{"formula": "Al2PdFe2B2", "sg": "Cmmm", "case": "gap: HSE06", "xc": "an index that was given by hand", "remark": "with an index that was given by hand", "reticle-induced offset in best focus between two pitches [nm]": 12.8, "absorber thickness for OD = 3 at λ = 193 nm [nm]": 50, "dense-line contrast of the mask [%]": 92.3, "refractive index n of the film at 193 nm": 1.08, "thin-film extinction coefficient (k) at λ = 193 nm": 2.23}
{"formula": "V2FeO6", "sg": "C2/c", "xc": "r²SCAN+U", "bulk modulus [GPa]": 63}
{"formula": "HfN", "sg": "P-6m2", "xc": "r²SCAN, from the Fermi surface", "⟨ω_p⟩ [eV]": 0.66, "experimental value": "HfN (Fm-3m): plasma energy = 8.09 eV (film, 295 K, Drude-Lorentz fit to published optical spectra)"}
{"formula": "kesterite ZnAg2GeS4", "xc": "derived from AMSET without the carriers' screening of phonons (r²SCAN's bands fitted to HSE06's, with spin-orbit coupling), and from the phonons' Boltzmann equation (r²SCAN)", "maximum n-type thermoelectric figure of merit at 600 K (κ_L scaled from 300 K)": 0.511}
{"formula": "CdHgMg2Se4", "sg": "I-42m", "case": "temperature: 300, mass of: Hg, mass: 112.4", "xc": "Boltzmann equation in r²SCAN, with Hg's mass set to 112.4", "directionally averaged κ_L at 300 K from the r2SCAN phonon BTE with one element's mass altered [W/(m·K)]": 2.88, "lattice thermal conductivity along the most conductive direction at 300 K (BTE, r2SCAN, atomic mass of one element changed) [W/(m·K)]": 3.24, "minimum over directions of the lattice thermal conductivity κ_l at 300 K from r2SCAN Boltzmann transport with mass substitution on one element [W/(m·K)]": 2.16, "ratio of κ_ph along the most conductive direction to that along the least conductive at 300 K with one element assigned a different mass (Boltzmann transport, r²SCAN meta-GGA)": 1.50, "mean phonon thermal conductivity of the isotopically pure crystal at 300 K from the Boltzmann transport equation in r2SCAN, with the mass of one element altered [W/(m·K)]": 2.92, "mean fractional linewidth ⟨Γ/ω⟩ at T = 300 K from the phonon BTE (r2SCAN, one element assigned a different mass) [%]": 2.11}
{"formula": "NiMg2O3", "sg": "C2/m", "xc": "r²SCAN+U", "calculated density [g/cm3]": 4.66, "E_compound − E_competing phases [meV/atom]": 7}
{"formula": "In11S16", "sg": "P-4m2", "case": "(111) face", "xc": "r²SCAN+rVV10", "work function φ [eV]": 5.75}
{"formula": "Pd2Nb", "sg": "Immm", "xc": "r2SCAN", "root-mean-square Fermi speed ⟨v_F²⟩^(1/2) [10⁵ m/s]": 6.08, "intraband plasma frequency for a-axis polarisation [eV]": 7.07, "unscreened plasma frequency along b [eV]": 6.14, "ω_p,c [eV]": 4.47}
{"formula": "Sc8N5", "sg": "R-3m", "xc": "r2SCAN", "calculated density [g/cm3]": 3.81, "E_compound − E_competing phases [meV/atom]": 43, "cohesive energy per atom [eV per atom]": 5.97, "density of states at the Fermi level [per eV per atom]": 0.54}
{"formula": "InHgCuTe3", "sg": "C2221", "case": "temperature: 300, mass of: Hg, mass: 89.2", "xc": "Boltzmann equation in r²SCAN, with Hg's mass set to 89.2", "mean fractional linewidth ⟨Γ/ω⟩ at T = 300 K from the phonon BTE (r2SCAN, one element assigned a different mass) [%]": 2.83, "share of κ_lat due to interband phonon tunnelling at 300 K (r2SCAN, Boltzmann equation, mass substitution on one element) [%]": 5.95, "Γ_4ph/Γ_total of heat-carrying phonons at 300 K (r2SCAN, BTE, mass of one element changed) [%]": 25.3, "phonon mean free path at 50% cumulative lattice thermal conductivity at 300 K (BTE, r2SCAN, one element's mass changed) [nm]": 65.4}
{"formula": "RhTiSi", "sg": "Pnma", "xc": "r2SCAN", "ΔH_f [eV per atom]": -1.03}
{"formula": "WTi4C5", "sg": "C2/m", "xc": "r2SCAN", "ΔH_f [eV per atom]": -0.83}